{"formula": "Zn₂GaO₂N", "sg": "No. 36", "case": "temperature: 300, mass of: Ga, mass: 112.4", "xc": "Boltzmann equation in r2SCAN, with Ga's mass set to 112.4", "share of the lattice thermal conductivity that is tunnelling between modes at 300 K by the Boltzmann equation in r2SCAN, with one element's mass changed [%]": 0.57, "share of the heat-carrying phonons' scattering that is by four-phonon collisions at 300 K by the Boltzmann equation in r2SCAN, with one element's mass changed [%]": 7.9, "free path beyond which half of the heat is carried at 300 K by the Boltzmann equation in r2SCAN, with one element's mass changed [nm]": 222.1, "lattice thermal conductivity along a at 300 K by the Boltzmann equation in r2SCAN, with one element's mass changed [W/(m K)]": 34.20, "lattice thermal conductivity along b at 300 K by the Boltzmann equation in r2SCAN, with one element's mass changed [W/(m K)]": 37.98, "lattice thermal conductivity along c at 300 K by the Boltzmann equation in r2SCAN, with one element's mass changed [W/(m K)]": 43.48}
{"formula": "NdBiAl₂O₆", "sg": "No. 44", "xc": "G₀W₀@r2SCAN", "remark": "4f levels left out", "theoretical least direct gap by G0W0, before the exciton [eV]": 4.98}
{"formula": "α-Hf₂O(PO₄)₂", "case": "wavelength: 248, thickness: 2000, diameter: 80, bias: 5, gap: HSE06, bands: semilocal, hole mobility: 1", "xc": "a device simulation on DFT inputs", "remark": "with an input set by hand", "mobility of holes in the photodiode [cm²/(V s)]": 1.0}
{"formula": "MgZnGe₂As₄", "sg": "No. 82", "xc": "TASK", "theoretical excess of the least direct gap over the band gap in TASK [eV]": 0.00}
{"formula": "orthorhombic Cu₈SiS₆", "xc": "r2SCAN meta-GGA", "density [g/cm³]": 5.24, "energy above competing phases [meV/atom]": 48, "cohesive energy [eV/atom]": 3.90, "measured": "density = 5.05 g/cm³ (orthorhombic, directly measured density)"}
{"formula": "ZnInGaO₄", "sg": "No. 160", "case": "temperature: 300", "xc": "DFT (PBEsol)", "lattice thermal conductivity in its best direction at 300 K by the Boltzmann equation in PBEsol [W/(m K)]": 23.35, "mean lattice thermal conductivity with one isotope of each element at 300 K by the Boltzmann equation in PBEsol [W/(m K)]": 21.46, "share of the heat-carrying phonons' scattering that is by four-phonon collisions at 300 K by the Boltzmann equation in PBEsol [%]": 7.0, "free path beyond which half of the heat is carried at 300 K by the Boltzmann equation in PBEsol [nm]": 133.5, "lattice thermal conductivity along a at 300 K by the Boltzmann equation in PBEsol [W/(m K)]": 23.35, "lattice thermal conductivity along b at 300 K by the Boltzmann equation in PBEsol [W/(m K)]": 23.35}
{"formula": "Sr2PdGa3", "sg": "P-6m2", "case": "(10-13) surface", "xc": "r2SCAN meta-GGA", "surface energy [J/m²]": 0.8}
{"formula": "rhombohedral GdCr₃(BO₃)₄", "xc": "HSE06 with independent particles", "Abbe number on HSE06's bands": 42.1, "electronic permittivity by independent particles on HSE06's bands": 3.50, "absorption coefficient at 193 nm on HSE06's bands [per μm]": 15.43}
{"formula": "TbFe₄Si₂", "sg": "No. 58", "xc": "r2SCAN meta-GGA", "remark": "4f moments left out", "largest atomic moment [μB]": 2.59, "magnetisation [T]": 1.07, "size of the spin polarisation at Fermi level [%]": 22, "lead of parallel spins over the best other order [meV per magnetic atom]": 8}
{"formula": "Sr₂SiS₄", "sg": "No. 11", "xc": "r2SCAN meta-GGA", "density [g/cm³]": 3.19, "energy above competing phases [meV/atom]": -61, "cohesive energy [eV/atom]": 4.69, "measured": "density = 3.23 g/cm³ (monoclinic, X-ray density)"}
{"formula": "Co(IO₃)₂", "sg": "No. 4", "xc": "r2SCAN+U", "free path beyond which half of the heat is carried at 300 K by the Boltzmann equation in r2SCAN+U [nm]": 22.8, "share of the heat-carrying phonons' scattering that is by four-phonon collisions at 300 K by the Boltzmann equation in r2SCAN+U [%]": 8.3}
{"formula": "pseudobrookite CoTi₂O₅", "xc": "Boltzmann equation in the hybrid HSE06", "share of the lattice thermal conductivity that is tunnelling between modes at 300 K by the Boltzmann equation in HSE06 [%]": 8.66, "mean width of the phonons, as a share of their frequency, at 300 K by the Boltzmann equation in HSE06 [%]": 3.33}
{"formula": "Mn₃As", "sg": "No. 63", "xc": "r2SCAN, harmonic", "lowest optical phonon at Γ (negative if imaginary) by r2SCAN [cm⁻¹]": 82, "highest phonon at Γ without the LO shift by r2SCAN [cm⁻¹]": 265, "lowest phonon among the waves that double the cell (negative if imaginary) by r2SCAN [cm⁻¹]": 40, "most imaginary phonon (negative, or 0 if there is none) by r2SCAN [cm⁻¹]": 0, "top of the phonon spectrum by r2SCAN [cm⁻¹]": 270, "mean phonon frequency by r2SCAN [cm⁻¹]": 162}
{"formula": "Ga₃AlN₄", "sg": "No. 8", "xc": "HSE06 hybrid DFT", "theoretical band gap [eV]": 3.7, "measured": "Ga3AlN4 (alloy, P63mc): band gap = 3.95 eV (film, 106 nm, 300 K, spectroscopic ellipsometry)"}
{"formula": "A15 Mo3Ge", "sg": "Pm-3n", "xc": "linear response in r2SCAN", "electron-phonon coupling λ": 0.48, "measured": "electron–phonon coupling constant = 0.46 (A15, by McMillan's formula, disordered sample, residual resistivity about 45 uohm cm, mu*=0.1)"}
{"formula": "Rb₂LaNb₂O₇", "sg": "No. 63", "xc": "r2SCAN meta-GGA", "volume [Å³ per atom]": 15}
{"formula": "MgBe₂Se₃", "sg": "No. 36", "xc": "r2SCAN+rVV10", "density [g/cm³]": 3.92, "energy above competing phases [meV/atom]": 37, "cohesive energy [eV/atom]": 4.03}
{"formula": "PrRu₃B₂", "sg": "No. 191", "xc": "phonons alone in r2SCAN, at 300 K", "mean free path of electrons at 300 K in r2SCAN, with any correction for spin-orbit coupling [nm]": 3.5, "phonon-limited resistivity at 300 K in r2SCAN, with any correction for spin-orbit coupling [μΩ cm]": 34.56}
{"formula": "BaTi6O13", "sg": "C2/m", "xc": "r2SCANh", "formation energy [eV per atom]": -3.4}
{"formula": "Tl₂MgSnS₄", "sg": "No. 121", "xc": "r2SCAN meta-GGA", "volume [Å³ per atom]": 26}
{"formula": "OsSbSe", "sg": "No. 14", "xc": "r2SCAN+rVV10", "lattice thermal conductivity along a at 300 K by the Boltzmann equation in r2SCAN [W/(m K)]": 23.52, "lattice thermal conductivity along b at 300 K by the Boltzmann equation in r2SCAN [W/(m K)]": 21.15, "lattice thermal conductivity along c at 300 K by the Boltzmann equation in r2SCAN [W/(m K)]": 23.20, "free path beyond which half of the heat is carried at 300 K by the Boltzmann equation in r2SCAN [nm]": 91.9, "mean lattice thermal conductivity with one isotope of each element at 300 K by the Boltzmann equation in r2SCAN [W/(m K)]": 23.91, "share of the heat-carrying phonons' scattering that is by four-phonon collisions at 300 K by the Boltzmann equation in r2SCAN [%]": 2.2}
{"formula": "FeCo3Ge", "sg": "Cmcm", "xc": "r2SCAN meta-GGA", "volume [Å³ per atom]": 11}
{"formula": "Ba2SiO4", "sg": "Pnma", "xc": "HSE06 hybrid DFT", "theoretical band gap [eV]": 4.5}
{"formula": "InSb₂S₃", "sg": "No. 164", "xc": "r2SCAN+rVV10", "width of the hyperbolic range of photon energy [eV]": 0.00, "chroma C*": 4, "lightness L*": 71, "redness a*": -3, "yellowness b*": 3, "share of sunlight that a flat surface absorbs [%]": 61}